{"formula": "ordered CsCl0.75Br0.25", "sg": "I4/mmm, No. 139", "case": "neutral chlorine vacancy (site 1 of 2), 32-atom supercell", "xc": "DD-RSH-CAM", "calculated widest gap near the Fermi level [eV]": 5.089, "calculated gap between filled and empty levels [eV]": 1.956, "net spin moment of the cell [μB]": 1, "largest spin moment on one atom [μB]": 0.013}
{"formula": "WMo2Se6", "case": "neutral antisite selenium on the molybdenum sublattice (site 1 of 2) in a sheet, 27-atom supercell", "xc": "WC", "calculated widest gap near the Fermi level [eV]": 0.598, "calculated gap between filled and empty levels [eV]": 0.098}
{"formula": "rhombohedral KNbO3", "sg": "R3m", "case": "Ni substituting for Nb, 25% Ni", "xc": "DFT-HSE06", "calculated widest gap near the Fermi level [eV]": 1.009, "calculated gap between filled and empty levels [eV]": 0.000}
{"formula": "InAl2P2Sb", "sg": "Cm, No. 8", "xc": "r2SCAN0+SOC", "calculated widest gap near the Fermi level [eV]": 2.430, "calculated gap between filled and empty levels [eV]": 2.430}
{"formula": "Rb2MoOBr5", "sg": "I4mm, No. 107", "case": "vanadium at the molybdenum position, sublattice concentration 1/4", "xc": "DFT-HSE06", "calculated widest gap near the Fermi level [eV]": 1.636, "calculated gap between filled and empty levels [eV]": 1.636, "net spin moment of the cell [μB]": 3, "largest spin moment on one atom [μB]": 0.482}
{"formula": "Mg2BiPO6", "sg": "Cmcm, No. 63", "case": "silicon at the bismuth position, sublattice concentration 1/4", "xc": "LC-ωPBE", "calculated widest gap near the Fermi level [eV]": 8.262, "calculated gap between filled and empty levels [eV]": 8.262, "net spin moment of the cell [μB]": 1, "largest spin moment on one atom [μB]": 0.185}
{"formula": "ordered Cd0.6Zn0.4Te", "sg": "I-4m2, No. 119", "case": "neutral cadmium vacancy (site 1 of 2), 30-atom supercell", "xc": "DFT-HSE06", "remark": "doubtful: the run may have ended in a false, metastable or unconverged electronic or spin state", "calculated widest gap near the Fermi level [eV]": 1.664, "calculated gap between filled and empty levels [eV]": 0.000, "expt.": "Cd0.6Zn0.4Te (alloy, F-43m): band gap 1.84 eV (film, 4.5 K, exciton photoluminescence plus binding energy)"}
{"formula": "akimotoite (MgSiO3)", "sg": "R-3", "case": "Ir substituting for Si, 1 in 14", "xc": "DFT-r2SCAN", "remark": "doubtful: the run may have ended in a false, metastable or unconverged electronic or spin state", "calculated widest gap near the Fermi level [eV]": 3.657, "calculated gap between filled and empty levels [eV]": 0.000, "expt.": "undoped MgSiO3 (enstatite, Pbca): band gap 8.8 eV (300 K, normal-incidence specular reflectance)"}
{"formula": "SrCO3", "sg": "Imm2, No. 44", "case": "neutral oxygen vacancy (4-fold site), 30-atom supercell", "xc": "DSH", "calculated widest gap near the Fermi level [eV]": 6.767, "calculated gap between filled and empty levels [eV]": 6.767}
{"formula": "ZnTe2V2O10", "sg": "P-1", "case": "neutral O vacancy (site 1 of 5), 30-atom cell", "xc": "MGGAC", "calculated widest gap near the Fermi level [eV]": 1.233, "calculated gap between filled and empty levels [eV]": 0.613}
{"formula": "Sb6SSe3Te5", "sg": "P1, No. 1", "case": "neutral native tellurium interstitial, 30-atom supercell", "xc": "HSEsol", "calculated widest gap near the Fermi level [eV]": 0.612, "calculated gap between filled and empty levels [eV]": 0.612}
{"formula": "In2GaP2As", "sg": "Cm", "xc": "HISS", "calculated widest gap near the Fermi level [eV]": 1.685, "calculated gap between filled and empty levels [eV]": 1.685}
{"formula": "Mg6SnO8", "sg": "Fm-3m, No. 225", "case": "sulfur at the oxygen position (6-fold site), 6.25% S doping", "xc": "DFT-HSE06", "calculated widest gap near the Fermi level [eV]": 4.932, "calculated gap between filled and empty levels [eV]": 4.932}
{"formula": "BaSrBiSbO6", "sg": "R3, No. 146", "xc": "DFT-PBEsol", "calculated widest gap near the Fermi level [eV]": 2.042, "calculated gap between filled and empty levels [eV]": 2.042}
{"formula": "BeHg3Zn2Te6", "sg": "Cm, No. 8", "xc": "DFT-HSE06", "calculated widest gap near the Fermi level [eV]": 1.026, "calculated gap between filled and empty levels [eV]": 1.026}
{"formula": "ordered GeSe0.5Te0.5", "sg": "R3m, No. 160", "case": "neutral antisite germanium on the selenium sublattice, 28-atom supercell", "xc": "r2SCANh", "calculated widest gap near the Fermi level [eV]": 0.629, "calculated gap between filled and empty levels [eV]": 0.000}
{"formula": "InGaSe3", "sg": "C2/m, No. 12", "xc": "HSE06+D3(BJ)", "calculated widest gap near the Fermi level [eV]": 1.468, "calculated gap between filled and empty levels [eV]": 1.468}
{"formula": "MgSnO2", "sg": "Aem2", "case": "neutral O vacancy (5-fold site), 32-atom cell", "xc": "RS-DDH", "calculated widest gap near the Fermi level [eV]": 1.496, "calculated gap between filled and empty levels [eV]": 1.496}
{"formula": "Mg2BiAsO6", "sg": "Cmcm", "xc": "optB88-vdW", "calculated widest gap near the Fermi level [eV]": 3.478, "calculated gap between filled and empty levels [eV]": 3.478}
{"formula": "K2NaCoN6O12", "sg": "Fm-3, No. 202", "xc": "DFT-HSE06", "calculated widest gap near the Fermi level [eV]": 4.423, "calculated gap between filled and empty levels [eV]": 4.423}
{"formula": "BaScAsO5", "sg": "C2/c, No. 15", "xc": "DFT-r2SCAN", "calculated widest gap near the Fermi level [eV]": 3.614, "calculated gap between filled and empty levels [eV]": 3.614}
{"formula": "Lu2ScAlO6", "sg": "R3", "case": "neutral Lu vacancy (site 1 of 2), 40-atom cell", "xc": "mBEEF", "calculated widest gap near the Fermi level [eV]": 4.810, "calculated gap between filled and empty levels [eV]": 0.083}
{"formula": "ordered Hg0.5Zn0.5S", "sg": "P-4m2, No. 115", "case": "phosphorus at the sulfur position, sublattice concentration 1/16", "xc": "vdW-DF3-opt1", "calculated widest gap near the Fermi level [eV]": 0.310, "calculated gap between filled and empty levels [eV]": 0.000}
{"formula": "Cs2PbSbH", "sg": "P21/m", "xc": "DFT-HSE06", "calculated widest gap near the Fermi level [eV]": 0.754, "calculated gap between filled and empty levels [eV]": 0.754}
{"formula": "In3P2As", "sg": "Pmm2, No. 25", "case": "antimony at the arsenic position, sublattice concentration 1/4", "xc": "DFT-HSE06", "calculated widest gap near the Fermi level [eV]": 0.830, "calculated gap between filled and empty levels [eV]": 0.830}
{"formula": "In2Ga4BP7", "sg": "Cm", "case": "neutral P vacancy (site 5 of 7), 28-atom cell", "xc": "DFT-HSE06", "calculated widest gap near the Fermi level [eV]": 0.616, "calculated gap between filled and empty levels [eV]": 0.000}
{"formula": "6H-ZnS", "case": "tellurium at the sulfur position (site 1 of 3), sublattice concentration 1/24", "xc": "PBE0", "calculated widest gap near the Fermi level [eV]": 3.430, "calculated gap between filled and empty levels [eV]": 3.430, "expt.": "undoped ZnS (6H, P63mc): band gap 3.84 eV"}
{"formula": "cubic BaZrO3", "sg": "Pm-3m", "case": "Cr substituting for Zr, 25% Cr", "xc": "DFT-PBEsol", "calculated widest gap near the Fermi level [eV]": 1.228, "calculated gap between filled and empty levels [eV]": 0.000, "expt.": "undoped BaZrO3 (perovskite, Pm-3m): band gap 5.0 eV (powder, optical spectroscopy)"}
{"formula": "MgAl2O4", "sg": "Cmcm", "case": "Hg substituting for Al, 1 in 12", "xc": "DD-PBE0", "calculated widest gap near the Fermi level [eV]": 4.085, "calculated gap between filled and empty levels [eV]": 2.515, "net spin moment of the cell [μB]": 1, "largest spin moment on one atom [μB]": 0.271}
{"formula": "GaBPAs", "sg": "R3m, No. 160", "case": "neutral phosphorus vacancy, -1.2% biaxial strain in the (0001) plane of the ordered structure, 28-atom supercell", "xc": "DD-r2SCANH", "remark": "doubtful", "calculated widest gap near the Fermi level [eV]": 0.638}
{"formula": "MgSc6SnN8", "sg": "P-42m", "case": "Bi substituting for Sn, 1 in 4", "xc": "r2SCANh", "calculated widest gap near the Fermi level [eV]": 1.122, "calculated gap between filled and empty levels [eV]": 0.958, "net spin moment of the cell [μB]": 1, "largest spin moment on one atom [μB]": 0.180}
{"formula": "SrAl2Te4", "sg": "Cccm, No. 66", "xc": "DFT-r2SCAN", "calculated widest gap near the Fermi level [eV]": 1.953, "calculated gap between filled and empty levels [eV]": 1.953}